RbKH2 in R-3m; PET-OMAD-S (machine-learned potential); incompressibility 12 GPa
B1 AgBr; DFT-LDA; Hill shear modulus 11.95 GPa; Hill Young's modulus E_H 33.60 GPa; elastic stiffness constant C11 94.74 GPa; elastic stiffness constant C12 41.84 GPa; elastic stiffness constant C44 6.56 GPa; ν_H 0.406 [experiment: shear modulus 9 GPa (rocksalt), Young's modulus 24.7 GPa, C11 56.3 GPa (bromyrite, single crystal, 299 K), C12 32.7 GPa (NaCl type, single crystal, 300 K), C44 7.2 GPa (300 K), Poisson's ratio 0.399]
SiSn in No. 1, neutral point defect v(Sn) (site 3 of 4), 32-site supercell; DFT-LDA; density of states N(E) averaged over approximately E_F ± 0.4 eV 0.202 states/eV per atom
MoTiSe4 in No. 187, point defect Ta(Mo), 1-in-4 replacement; DFT-LDA; density of states N(E) averaged over approximately E_F ± 0.4 eV 0.467 states/eV per atom
SnCd4SiO8 in No. 216; SevenNet-0 (machine-learned potential); incompressibility 125 GPa
CoNiSi4 in Pmmn, neutral Si-on-Ni antisite, 24-atom cell, from the pure elements; rSCAN (remark: doubtful: it includes the strain energy of another functional's geometry); ΔE_f 3.55 eV
Ga6P2NAs3 in P31m; GFN1-xTB (tight binding); incompressibility 65 GPa
chalcopyrite MgSiAs2 in I-42d; HSE06@PBE; calculated band gap E_g 1.80 eV [experiment: band gap 1.83 eV]
epsilon-CoSi, point defect Al(Si), 1-in-16 replacement; PET-OMat-S+D3(BJ) (machine-learned potential); substitutional energy 0.11 eV
LiBO2 in No. 122, neutral point defect O(i), 32-site supercell; DFT (PBEsol); maximum change in position of a host atom 0.684 angstrom
cassiterite (SnO2), (110) facet, 10.2 Å slab; DFT (PBE); calculated band gap E_g 0.73 eV [experiment: bulk SnO2 (P42/mnm): band gap 3.5 eV (approximate)]
PtHfSi(110) surface in No. 62, 6.7 Å slab; r2SCAN meta-GGA; workfunction 4.09 eV
TaNO in C2/m, (100) surface, 18.7 Å film; SevenNet-l3i5 (machine-learned potential); surface energy γ 0.95 J m⁻²
PtS2 in P-3m1, sheet, 1 layer; r²SCAN+rVV10; electron affinity 4.61 eV
InCuSe2 in No. 160, point defect I(Se) (next to 1 Cu and 3 In), 12.5% I substitution; r2SCAN meta-GGA; density of states N(E) averaged over approximately E_F ± 0.4 eV 0.244 states/eV per atom
Li in Im-3m, (110) surface, 7.3 Å film; DFT (PBEsol); calculated band gap E_g 0.00 eV [experiment: bulk Li (bcc, Im-3m): band gap 0 eV (a metal, no gap)]
CdMgS2O8 in No. 38; LAK; calculated maximum bandgap in the neighbourhood of the Fermi energy 4.745 eV; calculated energy separation between the highest filled and lowest empty states 4.745 eV
Al2GaPAs2(11-20) surface in No. 156, 4.0 Å slab; DFT-LDA; electron affinity 3.98 eV
SnCuP2(110) surface in No. 122, 7.9 Å slab; DFT-LDA; density of states N(E) averaged over approximately E_F ± 0.2 eV 0.474 states/eV per atom
ReW4(100) surface in No. 12, 19.4 Å slab; EAM (force field); surface energy γ 2.92 J m⁻²
AlGaInBN4 in No. 6; r2SCAN meta-GGA (remark: doubtful: it includes the strain energy of another functional's geometry); energy of mixing ΔE_mix (reference states: InGaAl2N4 and InGaB2N4, both in space group Pm) -2.622 meV per atom
AgAu4(10-11) surface in No. 166, 5.0 Å slab; DFT (PBE); calculated band gap E_g 0.00 eV
W2Nb2S6TeSe in No. 6; AM05 (remark: doubtful); density of states N(E) averaged over approximately E_F ± 0.4 eV 0.439 states/eV per atom
Al5P2As3 in No. 160, point defect Pb(Al) (site 2 of 5), 1-in-20 replacement; DFT (PBEsol); lattice parameter a 3.979 angstrom; c 48.80 angstrom; average distance from the dopant site to its 4 nearest neighbors 2.682 angstrom; lattice volume change on a per-atom basis 1.589 %